DFT results

compound & space group & system & functional & remark & result & observed \\
\hline
hafnium selenide Hf2Se3 & P21/m, monoclinic & - & r²SCAN & - & cell parameter a 6.721 Å; lattice constant b 3.765 Å; unit cell dimension c 9.444 Å; theoretical density 8.496 g cm⁻³; avg. NN distance rNN 2.666 Å; angle between the a and c axes of the conventional cell 103.7 degrees & - \\
iron cobalt nickel boride FeCoNiB3 & Cm, monoclinic & substitutional copper on the nickel site (Cu_Ni) (site 2 of 2), site fraction 1/6 & r²SCAN & doubtful & cell parameter a 7.278 Å; lattice constant b 2.910 Å; unit cell dimension c 8.918 Å; ⟨d⟩ from the doped site to its 7 NNs 2.185 Å; relative change in mean atomic volume 0.646 % & - \\
PtPd14Bi & Amm2 & - & r²SCAN & - & cell parameter a 9.131 Å; lattice constant b 5.666 Å; unit cell dimension c 9.593 Å & - \\
vysotskite (PdS) & P42/m & Cl substituting for S, 1 in 16 & r²SCAN & - & cell parameter a 6.493 Å; unit cell dimension c 6.651 Å; ⟨d⟩ from the doped site to its 4 NNs 2.443 Å; relative change in mean atomic volume 0.815 % & - \\
calcium palladium tin silicide Ca2Pd4SnSi3 & P-4m2, tetragonal & - & r²SCAN & - & cell parameter a 4.229 Å; unit cell dimension c 10.38 Å & - \\
hafnium titanium nickel silicide HfTiNiSi2 & I-4m2, tetragonal & - & r²SCAN & - & cell parameter a 3.803 Å; unit cell dimension c 10.53 Å & - \\
V2CdBr6 & C2/m & - & HSE06+D3 & not the ground state & cell parameter a 14.42 Å; lattice constant b 3.880 Å; unit cell dimension c 9.276 Å; theoretical density 4.604 g cm⁻³; avg. NN distance rNN 2.663 Å; angle between the a and c axes of the conventional cell 105.4 degrees & - \\
Ag2CdSiSe3Te & Cm, monoclinic & - & r²SCAN & - & cell parameter a 8.502 Å; lattice constant b 8.331 Å; unit cell dimension c 7.382 Å & - \\
TiSn3S8 & P3m1 & As substituting for S (site 6 of 8), 1 in 24 & r²SCAN+D3(BJ) & - & cell parameter a 3.603 Å; unit cell dimension c 23.82 Å; ⟨d⟩ from the doped site to its 3 NNs 2.696 Å; relative change in mean atomic volume 0.528 % & - \\
HInO2 & P213 & Tl substituting for In, 1 in 8 & r²SCAN & - & cell parameter a 5.370 Å; ⟨d⟩ from the doped site to its 6 NNs 2.283 Å; relative change in mean atomic volume 1.499 % & - \\
NaVF4 & P21/c & - & r²SCAN & - & cell parameter a 7.825 Å; lattice constant b 5.280 Å; unit cell dimension c 7.537 Å & - \\
intermetallic Fe2ZnAl & I-4m2, tetragonal & - & r²SCAN & - & cell parameter a 3.639 Å; unit cell dimension c 7.676 Å; theoretical density 6.668 g cm⁻³; avg. NN distance rNN 2.573 Å; closest atom–atom distance 2.573 Å & - \\
intermetallic Pd4Au3 & Immm, orthorhombic & - & r²SCAN & - & cell parameter a 2.820 Å; lattice constant b 3.987 Å; unit cell dimension c 19.91 Å; theoretical density 15.08 g cm⁻³; avg. NN distance rNN 2.808 Å; closest atom–atom distance 2.798 Å & - \\
AuAlS2 & Ibam & Hg substituting for Al, 1 in 8 & r²SCAN+D3(BJ) & - & cell parameter a 6.387 Å; lattice constant b 8.894 Å; unit cell dimension c 5.991 Å; ⟨d⟩ from the doped site to its 4 NNs 2.553 Å; relative change in mean atomic volume 0.190 % & - \\
WP2 & C2/m & Sc substituting for W, 8.33% Sc & r²SCAN & - & cell parameter a 8.554 Å; lattice constant b 3.213 Å; unit cell dimension c 7.473 Å; ⟨d⟩ from the doped site to its 11 NNs 2.753 Å; relative change in mean atomic volume 1.565 % & - \\
intermetallic Mg3Pd2AuGa3 & P-62m, hexagonal & - & r²SCAN & - & cell parameter a 7.377 Å; unit cell dimension c 3.201 Å & - \\
GeSb3Se6 & P1, triclinic & substitutional indium on the antimony site (In_Sb) (site 2 of 3), site fraction 1/9 & rVV10 & doubtful: the cells may differ in a second way, such as a distortion that only some of them made, so their differences needn't come from the stated change & cell parameter a 7.055 Å; lattice constant b 7.295 Å; unit cell dimension c 7.875 Å; ⟨d⟩ from the doped site to its 3 NNs 2.736 Å; relative change in mean atomic volume -4.236 % & - \\
cadmium pyroniobate (Cd2Nb2O7) & C2/m, monoclinic & - & r²SCAN & - & cell parameter a 6.823 Å; lattice constant b 9.338 Å; unit cell dimension c 5.447 Å; theoretical density 5.094 g cm⁻³; avg. NN distance rNN 1.927 Å; angle between the a and c axes of the conventional cell 100.9 degrees & Cd2Nb2O7 (cubic, Fd-3m): density = 6.28 g/cm³ (298 K) \\
B2 CoFe & Pm-3m & Au substituting for Co, 1 in 16 & GGA-PBEsol & - & cell parameter a 2.822 Å; ⟨d⟩ from the doped site to its 8 NNs 2.541 Å; relative change in mean atomic volume 2.113 % & - \\
ordered Sn0.4375Ge0.5625 & P1, triclinic & - & r²SCAN & - & cell parameter a 4.289 Å; lattice constant b 7.422 Å; unit cell dimension c 14.74 Å & - \\
calcium lanthanum titanium oxide Ca3LaTi4O12 & Pm, monoclinic & substitutional scandium on the titanium site (Sc_Ti) (site 2 of 2), site fraction 1/8 & r²SCAN & - & cell parameter a 5.436 Å; lattice constant b 7.739 Å; unit cell dimension c 5.509 Å; ⟨d⟩ from the doped site to its 6 NNs 2.070 Å; relative change in mean atomic volume 1.054 % & - \\
CoPTe & P21/c & - & GGA-PBEsol & - & cell parameter a 5.998 Å; lattice constant b 5.770 Å; unit cell dimension c 5.960 Å; theoretical density 7.274 g cm⁻³; avg. NN distance rNN 2.314 Å; angle between the a and c axes of the conventional cell 105.7 degrees & - \\
intermetallic CaCoGa4 & P21/m, monoclinic & - & r²SCAN & - & cell parameter a 4.056 Å; lattice constant b 6.512 Å; unit cell dimension c 8.032 Å & - \\
yttrium bismuth oxide YBiO3 & C2/c, monoclinic & substitutional arsenic on the bismuth site (As_Bi), site fraction 1/8 & r²SCAN & - & cell parameter a 10.42 Å; lattice constant b 6.224 Å; unit cell dimension c 10.64 Å; ⟨d⟩ from the doped site to its 3 NNs 1.808 Å; relative change in mean atomic volume -0.007 % & - \\
lonsdaleite silicon & - & substitutional cobalt (Co_Si), site fraction 1/36 & r²SCAN & - & cell parameter a 3.824 Å; unit cell dimension c 6.294 Å; ⟨d⟩ from the doped site to its 4 NNs 2.244 Å; relative change in mean atomic volume -0.980 % & - \\
CdSnPAs & I212121, orthorhombic & substitutional antimony on the arsenic site (Sb_As), site fraction 1/8 & r²SCAN & - & cell parameter a 6.027 Å; lattice constant b 6.097 Å; unit cell dimension c 11.87 Å; ⟨d⟩ from the doped site to its 4 NNs 2.771 Å; relative change in mean atomic volume 1.359 % & - \\
La3SiN3O2 & Fmm2, orthorhombic & substitutional phosphorus on the oxygen site (P_O) (14-fold site), site fraction 1/8 & r²SCAN & - & cell parameter a 9.958 Å; lattice constant b 11.05 Å; unit cell dimension c 9.911 Å; ⟨d⟩ from the doped site to its 14 NNs 3.201 Å; relative change in mean atomic volume 5.791 % & - \\
PbFCl-type BaFI & - & - & r²SCAN & - & cell parameter a 4.671 Å; unit cell dimension c 8.040 Å & a = 4.654 Å \\
Sn2Ge4SeTe5 & Pm & - & r²SCAN & - & cell parameter a 4.545 Å; lattice constant b 4.238 Å; unit cell dimension c 18.49 Å & - \\
rubidium silver platinum fluoride RbAgPtF6 & P312, trigonal & - & GGA-PBEsol & - & cell parameter a 6.000 Å; unit cell dimension c 5.555 Å & - \\
niobium telluride NbTe5 & Cmcm, orthorhombic & substitutional hafnium on the niobium site (Hf_Nb), site fraction 1/6 & r²SCAN+D3(BJ) & - & cell parameter a 3.838 Å; lattice constant b 14.53 Å; unit cell dimension c 13.86 Å; ⟨d⟩ from the doped site to its 8 NNs 2.941 Å; relative change in mean atomic volume 1.302 % & - \\
B2 cobalt aluminide & Pm-3m, cubic & substitutional lead on the cobalt site (Pb_Co), site fraction 1/16 & GGA-PBEsol & - & cell parameter a 2.873 Å; ⟨d⟩ from the doped site to its 8 NNs 2.673 Å; relative change in mean atomic volume 5.542 % & - \\